cubic elpasolite Cs2KInCl6 was studied in r²SCAN+rVV10, where its cell volume per atom equals 32.0 Å^3/atom.

Na3Sm2Tl4 [P-3m1, no. 164] was studied in r2SCAN, where its cell volume per atom equals 27.9 Å^3/atom.

Within r²SCAN+rVV10, AlTeBr [P63mc] is found to have a cell volume per atom of 32.5 Å^3/atom.

Within r2SCAN, Li2CoN [P6/mmm, no. 191] is found to have a cell volume per atom of 10.8 Å^3/atom.

CsTlWO4 [P-1, no. 2] was studied in r2SCAN, where its cell volume per atom equals 20.3 Å^3/atom.

Within r²SCAN+rVV10, BaPb2Br2F4 [I4/mmm] is found to have a cell volume per atom of 21.0 Å^3/atom.

RbBa2SbS5 [I4/mcm, no. 140] was studied in r2SCAN, where its cell volume per atom equals 30.2 Å^3/atom.

Pt5InAs [P4/mmm, no. 123] was studied in r2SCAN, where its cell volume per atom equals 16.4 Å^3/atom.

Nb3N4 [I-4m2, no. 119] was studied in r2SCAN, where its cell volume per atom equals 10.9 Å^3/atom.

Within r²SCAN+rVV10, SrPtBr6 [R-3m, no. 166] is found to have a cell volume per atom of 32.4 Å^3/atom.

CsPt2Ge2 [I4/mmm, no. 139] was studied in r²SCAN+rVV10, where its cell volume per atom equals 24.4 Å^3/atom.

cerussite (PbCO3) [Pnma, no. 62] was studied in r2SCAN, where its cell volume per atom equals 13.5 Å^3/atom. In experiments on it, the volume is 13.50 Å³/atom (diffraction).